Simulation summary

Within PBEsol, Au4GaPb [R3] (at 12 GPa) is found to have a calculated Eg of 0.00 eV.

Within LDA, InGa2AlP4 [Pm] (-1% uniaxial strain along [001]) is found to have a calculated Eg of 1.12 eV.

Within LAK, WMo2N3 [P-3m1, no. 164] (+1.6% (0001) biaxial strain, out-of-plane dimension fixed) is found to have a calculated Eg of 0.00 eV.

Within PBEsol, Ba2TiSnO6 [P4/mmm, no. 123] is found to have a calculated Eg of 2.50 eV.

Within HSE06@PBE, Ca2Br3Cl [Pm] (+1.2% uniaxial strain along [001]) is found to have a calculated Eg of 5.96 eV.

Within HSE06@PBE, vacancy-ordered double perovskite Rb2SnCl6 is found to have a calculated Eg of 3.83 eV. In the lab, it shows an optical gap of 4.42 eV (powder, diffuse reflectance).

Within LDA, β′-AuZn (+1.5% shear deformation between [001] and [110]) is found to have a calculated Eg of 0.00 eV. Measurements on unstrained AuZn (CsCl type, Pm-3m) find a band gap of 0 eV (a metal, no gap).

Within PBE+D3(BJ), L12 Ag3In (+1.6% (111) biaxial strain) is found to have a calculated Eg of 0.00 eV.

Within HSE06@PBE, SnGeSiS6 [Cc] (-1% biaxial strain in the (001) plane) is found to have a calculated Eg of 2.79 eV.

Within PBE, KSrBr3 [P4/mbm, no. 127] (lattice parameters set to KSrCl3 values) is found to have a calculated Eg of 4.13 eV.

ordered AlAs0.5Sb0.5 [Cm, no. 8] (ordered Cm structure with 50% unlike-atom pairs) was studied in PBE+D3(BJ), where its calculated Eg equals 0.45 eV.

Within HSE06@PBE, ordered In0.25Ga0.75Se [P3m1, no. 156] is found to have a calculated Eg of 1.23 eV.

Within PBEsol0, In2Ga3P5 [R3m] (at 2 GPa) is found to have a calculated Eg of 2.36 eV. As measured, Ga0.6In0.4P (alloy, F-43m) has an optical gap of 1.85 eV (approximate, 3.5-4 nm film made by ion implantation on GaP(111), optical absorption).

CsCu2Br3 [Cmcm, no. 63] (uniaxial strain ε = +1% along [010]) was studied in HSE03, where its calculated Eg equals 2.82 eV. When unstrained CsCu2Br3 (Cmcm) is measured, the optical gap is 3.89 eV (powder, photoluminescence excitation peak at room temperature).

BaHfS3 [P3m1] was studied in WC, where its calculated Eg equals 1.43 eV.

TaNbO5 [Pm, no. 6] (+2% (001) biaxial strain, out-of-plane dimension fixed) was studied in r2SCAN, where its calculated Eg equals 1.89 eV.

Within HSE06, Na2SnMoO6 [R-3, no. 148] is found to have a calculated Eg of 3.67 eV.

δ-MoN [P63mc, no. 186] (input structure in space group P63mc) was studied in PW91, where its calculated Eg equals 0.00 eV. Experimentally, MoN (P63mc) has a band gap of 0 eV (hexagonal, ordered, a metal, no gap).

A two-dimensional crystal of WO2 was studied in HSE06, where its calculated Eg equals 1.97 eV.

In2GaPSb2 [P3m1, no. 156] (lattice parameters set to In2GaAsSb2 values) was studied in HSEsol, where its calculated Eg equals 0.00 eV.

Within HSE06@PBE, Be3ZnO3S [Pm, no. 6] is found to have a calculated Eg of 2.57 eV.

Within revPBE, GeSi2N4 [P21/m] (+1% biaxial strain in the (010) plane) is found to have a calculated Eg of 3.65 eV.

Within PBEsol, Ba2SrTi3O9 [P4mm, no. 99] is found to have a calculated Eg of 1.78 eV.

Within rSCAN, Na3Y3Se5S [Cm, no. 8] (at a pressure of 4 GPa) is found to have a calculated Eg of 2.14 eV.